DFT results

Calculations on gamma-phosphorus(V) nitride [Imm2] (ε_[001] = -2.4%, uniaxial) with GGA-PBEsol yield a lattice parameter a of 2.620 angstrom, a b of 12.95 angstrom, a unit cell dimension c of 4.304 angstrom, a density of 3.705 g cm⁻³, a ⟨d$_{NN}$⟩ of 1.664 angstrom and a shortest N–neighbor distance in the first coordination shell of 1.582 angstrom. Measurements on P3N5 (Imm2) find a = 2.617 Å (powder, synchrotron XRD, on the paper's own axes). Measurements on unstrained P3N5 (γ, Imm2) find a density of 3.65 g/cm³.

With TPSS, we obtain for cubic germanium(II) sulfide [Fm$\bar{3}$m] a volume of 20.0 Å³ per atom. In the lab, GeS (Pnma) shows a volume of 20.48 Å³/atom (diffraction).